First-principles data

Compound, Space group, Method, Result, measured
RbGe3As3, Pnma, HSE06, calculated lowest direct bandgap 1.64 eV; D_calc 4.42 g cm⁻³; signed distance to the hull of all other phases (positive above) -10 meV atom⁻¹, -
Zn4BeS5, I-4m2, HSE06, calculated lowest direct bandgap 3.76 eV, -
cation-ordered orthorhombic zinc titanium nitride, -, HSE06, calculated lowest direct bandgap 3.97 eV, -
β-gallium(II) selenide, P6_3/mmc, HSE06+D3, calculated lowest direct bandgap 1.82 eV; D_calc 5.21 g cm⁻³; signed distance to the hull of all other phases (positive above) -84 meV atom⁻¹, "smallest direct gap 1.97 eV (powder, diffuse reflectance), density 5.03 g/cm³ (hexagonal)"
clinobarylite (BaBe2Si2O7), -, HSE06, calculated lowest direct bandgap 7.98 eV; bandgap calculated with spin–orbit coupling (SOC) 7.64 eV, -
PbIn2S4, Pnma, HSE06, calculated lowest direct bandgap 2.46 eV; bandgap calculated with spin–orbit coupling (SOC) 2.02 eV, -
sulvanite copper niobium selenide, P-43m, HSEsol, calculated lowest direct bandgap 2.77 eV; bandgap calculated with spin–orbit coupling (SOC) 2.17 eV; D_calc 5.55 g cm⁻³; signed distance to the hull of all other phases (positive above) -103 meV atom⁻¹, "smallest direct gap 2.45 eV (powder, optical absorption), band gap 2.14 eV (powder, optical absorption)"
GeTe2 (germanium ditelluride), I-42d, HSE06, calculated lowest direct bandgap 1.59 eV, -
NaAlTe2, I-42d, HSE06, calculated lowest direct bandgap 3.09 eV, -
Sr5MoN5, C2/m, HSE06, calculated lowest direct bandgap 0.76 eV; bandgap calculated with spin–orbit coupling (SOC) 0.60 eV, -
2H-tungsten diselenide, -, optB86b-vdW, calculated lowest direct bandgap 1.53 eV, "smallest direct gap 1.69 eV (as the energy of the A exciton, extrapolated to 0 K, by reflectance contrast spectroscopy, on a flake 20 nm thick)"
CsSbF6, R-3, HSE06, calculated lowest direct bandgap 7.53 eV; bandgap calculated with spin–orbit coupling (SOC) 7.43 eV, -
Cd2Ge2AsP3, C2, HSE06, calculated lowest direct bandgap 1.35 eV, -
CuSbS3, R-3, HSE06, calculated lowest direct bandgap 0.93 eV, -
MgGeTeO6, P-31c, HSE06, calculated lowest direct bandgap 5.00 eV; D_calc 5.47 g cm⁻³; signed distance to the hull of all other phases (positive above) -10 meV atom⁻¹, -
MnIn2F6, Imma, HSE06+D3, calculated lowest direct bandgap 3.59 eV; bandgap calculated with spin–orbit coupling (SOC) 3.54 eV; D_calc 4.06 g cm⁻³; signed distance to the hull of all other phases (positive above) 39 meV atom⁻¹, -
CuAl2Se3I, P1, HSE06, calculated lowest direct bandgap 3.01 eV; D_calc 4.38 g cm⁻³; signed distance to the hull of all other phases (positive above) 83 meV atom⁻¹, -
ordered Mg0.8Zn0.2O, C2/m, HSE06, calculated lowest direct bandgap 5.78 eV; D_calc 4.30 g cm⁻³; signed distance to the hull of all other phases (positive above) 24 meV atom⁻¹, -
pyrochlore indium germanate, -, HSE06, calculated lowest direct bandgap 3.17 eV; bandgap calculated with spin–orbit coupling (SOC) 3.15 eV; D_calc 7.05 g cm⁻³; signed distance to the hull of all other phases (positive above) 30 meV atom⁻¹, In2Ge2O7 (C2/m): band gap 4.43 eV
Cu2HgSnSeS3, Cm, HSE06, calculated lowest direct bandgap 0.55 eV, -
CaLaMgTaO6, P2_1, r2SCANh, calculated lowest direct bandgap 5.82 eV; bandgap calculated with spin–orbit coupling (SOC) 5.73 eV; D_calc 6.50 g cm⁻³; signed distance to the hull of all other phases (positive above) -27 meV atom⁻¹, -
Mg3WN4, Pmn2_1, HSE06, calculated lowest direct bandgap 5.02 eV; D_calc 5.07 g cm⁻³; signed distance to the hull of all other phases (positive above) -106 meV atom⁻¹, -
ordered Mg0.5Hg0.25Zn0.25S, Pmn2_1, HSE06, calculated lowest direct bandgap 2.87 eV, -
Ba2AsCl, R-3m, HSEsol, calculated lowest direct bandgap 1.68 eV; bandgap calculated with spin–orbit coupling (SOC) 1.62 eV; D_calc 4.50 g cm⁻³; signed distance to the hull of all other phases (positive above) -19 meV atom⁻¹, -